DFT results

We ran DFT (r2SCAN) on K4Sb2Zn [R-3m] ((10-10) biaxial strain, ε_∥ = +2%, ε_⊥ = 0) and found that its softest optical mode frequency at q = 0 (negative if unstable) is 27.19 cm-1.
We ran DFT-PBEsol on LiNbOsGe [F-43m] (remark: without LO-TO splitting) and found that its highest-frequency Γ mode without LO–TO splitting is 430 cm-1.
We ran DFT (r2SCAN) on GaMnSn [I4mm] (ε_biax = +1% in the (001) plane) and found that its magnetic moment is 0.00 Bohr magnetons per atom.
When Ba3STe2 [P-3m1] is calculated with DFT-PBEsol, the elastic modulus C13 is 27.16 GPa, the elastic modulus C33 is 53.46 GPa, the elastic modulus C44 is 29.63 GPa, the polycrystalline Poisson's ratio ν (Hill average) is 0.264, the longitudinal acoustic velocity (polycrystalline average) is 3.525 km s⁻¹ and the transverse sound velocity v_t of the polycrystalline aggregate is 1.997 km s⁻¹.
When MnTa [Pm-3m] is calculated with AM05, the DOS within ~0.2 eV of E_F is 0.286 states/eV per atom and the average v_F is 6.029 10⁵ m/s.
We ran HSEsol on AlGaInP4Sb [Pm] and found that its computed bandgap energy is 0.00 eV.
We ran CAM-B3LYP+SOC on Na2O6SnTe [R-3] and found that its elastic modulus C33 is 269.0 GPa, its elastic modulus C44 is 70.17 GPa, its polycrystalline Poisson's ratio ν (Hill average) is 0.280, its longitudinal acoustic velocity (polycrystalline average) is 7.027 km s⁻¹, its transverse sound velocity v_t of the polycrystalline aggregate is 3.883 km s⁻¹ and its elastic-constant Debye temperature T_D is 572.1 K.
When Cd3S2Te4Zn3 [P3m1] (applied [1-100]–[0001] shear of +1.12%) is calculated with hybrid DFT (HSE06), the computed bandgap energy is 0.91 eV.
We ran vdW-DF3-opt2 on TaPO5 [P4/nmm] and found that its V/N is 12.0 Å^3/atom. As measured, TaPO5 (P21/c) has a volume of 14.08 Å³/atom (diffraction).
When orthorhombic SiSe2 [Ibam] is calculated with r²SCAN0, the computed E_g^dir is 3.861 eV.
When BaLaNi2Sb2 [P-3m1] is calculated with DFT (r2SCAN), the DOS within ~0.2 eV of E_F is 0.554 states/eV per atom.
When FeAl (iron monoaluminide) [Imma] is calculated with hybrid DFT (HSE06) (remark: doubtful: it relaxed to a cell whose proportions differ from the given one's by over 8%), the DOS within ~0.2 eV of E_F is 0.300 states/eV per atom, the spin polarization around the Fermi energy is -47.09 % and the maximum spin magnetic moment on a single atom is 2.849 μ_B. Experimentally, FeAl (Pm-3m) has an ordered moment of 0 μB (for Fe).
When Al5As3InP3 [P3m1] is calculated with SevenNet-l3i5 (machine-learned potential), the bulk elastic modulus is 68 GPa.
We ran rev-vdW-DF2 on ordered Sr0.5Ca0.5I0.25Br1.75 [Cm] and found that its E_form is -2.31 eV atom⁻¹.
We ran DFT-PBEsol on ordered Cs2ZnSn0.5Si0.5 [Amm2] and found that its V/N is 38.8 Å^3/atom.
When TiVC2 [R-3m] is calculated with DFT-PBEsol, the softest optical mode frequency at q = 0 (negative if unstable) is 236.6 cm-1, the ab-plane electron-phonon resistivity at 300 K is 23.76 uOhm cm, the c-axis electron-phonon resistivity at 300 K is 21.14 uOhm cm, the dimensionless electron–phonon coupling λ_el-ph is 0.490 and the mean free path l_e of conduction electrons at 300 K is 5.023 nm.